Simulation summary

crystal	space group	case	functional	remark	V/N [Å^3/atom]	measured
trigonal tellurium	-	-	PBE	-	35.0	volume 33.77 Å³/atom (diffraction)
orthorhombic Cs$_{2}$PbMgBr$_{6}$	Pmm2	-	LDA	-	34.1	-
orthorhombic AgTlS	Pnma	-	r2SCAN+SOC	-	24.2	-
RbNb2O5	Cmmm	-1.5% biaxial strain in the (001) plane	rev-vdW-DF2	-	12.5	-
CoSbS	P213	-	PET-OMAD-S (machine-learned potential)	-	15.9	CoSbS (Pmn21): volume 17.15 Å³/atom (diffraction)
hexagonal HfN (hafnium(III) nitride)	P6$_{3}$/mmc	uniaxial strain ∥ [0001]: +3.6%	revPBE	-	12.2	unstrained HfN (Fm-3m): volume 11.53 Å³/atom (diffraction)
rhombohedral Sc$_{4}$Al$_{3}$N$_{7}$	R$\bar{3}$m	R$\bar{3}$m site ordering, fraction of unlike pairs = 43%	r²SCAN	-	10.1	-
monoclinic ordered MnSe$_{0.5}$Te$_{0.5}$	P2/m	uniaxial strain ∥ [001]: -3%	PBE	-	21.6	-
TaSiCSn	Pmm2	-	PET-OMat-S (machine-learned potential)	-	17.1	-
zinc-blende ZnSe	F$\bar{4}$3m	-	r²SCAN	-	22.6	volume 22.76 Å³/atom (diffraction)
rhombohedral ordered HgSe$_{0.5}$Te$_{0.5}$	R3m	-	MACE-MPA-0 (machine-learned potential)	-	34.1	-
rhombohedral AlGaZnO$_{4}$	R3m	uniaxial strain ∥ [11$\bar{2}$0]: -3%	PBE	-	10.6	-
monoclinic Fe$_{2}$GaP	P2$_{1}$	-	PBEsol	-	11.4	-
orthorhombic SbTaCl$_{8}$	Cmmm	at 2 GPa	PBE+D3(BJ)	-	24.6	-
tetragonal BaCoNiAs$_{2}$	I$\bar{4}$m2	-	PBEsol	-	19.3	-
antifluorite dilithium sulfide	Fm$\bar{3}$m	-	PBE+D3	-	14.7	volume 15.62 Å³/atom (diffraction)
hexagonal ordered Ge$_{0.5}$Si$_{0.5}$O$_{2}$	P6$_{3}$	-	rigid-ion Morse (force field)	doubtful	18.9	-
Ba2TiSnO6	P4/mmm	-3% biaxial strain in the (001) plane	PET-OMAD-S (machine-learned potential)	-	12.8	-
monoclinic Tb$_{2}$CoSi$_{2}$	C2/m	-	PBE	-	19.0	-
MoCrSi2	P21	+1.6% biaxial strain in the (100) plane	r²SCAN	-	13.5	-
trigonal ordered Ga$_{0.5}$Al$_{0.5}$As	P3m1	under biaxial strain of -0.8% in the (0001) plane	GFN1-xTB (tight binding)	-	22.5	-
Sr2AlSbO6	Fm-3m	-	PBEsol	-	11.8	-
rhombohedral HfTa$_{4}$C$_{5}$ (tetratantalum hafnium pentacarbide)	R$\bar{3}$m	under biaxial strain of +1% in the (0001) plane	PBEsol	-	11.3	-
tetragonal SrZrO$_{2}$S	P4/mmm	-	PBEsol	-	17.5	-
tetragonal TlH$_{2}$F	P4/mmm	-	SevenNet-0 (machine-learned potential)	-	17.2	-
chalcopyrite CGSe	-	uniaxial strain ∥ [001]: -0.5%	PBE+D3(BJ)	-	21.8	unstrained CuGaSe2 (I-42d): volume 21.76 Å³/atom (293 K, diffraction)
hexagonal indium mononitride	-	-	PBEsol	-	15.4	volume 15.39 Å³/atom (diffraction)
orthorhombic Nb$_{3}$Mo$_{3}$Al$_{2}$	Pmm2	-	PET-MAD-S 1.6 (machine-learned potential)	-	16.3	-
monoclinic RuPtInSb	Cm	under biaxial strain of +2.4% in the (001) plane	PBE	-	20.3	-
rhombohedral LiBiSn$_{2}$O$_{6}$	R3	at 6 GPa	PET-MAD-S 1.6+D3(BJ) (machine-learned potential)	-	11.9	-
CaMgH4	P21/m	-	PBE	-	10.7	-
TaSn2Se6	P-3m1	-	PBE+D3(BJ)	-	24.0	-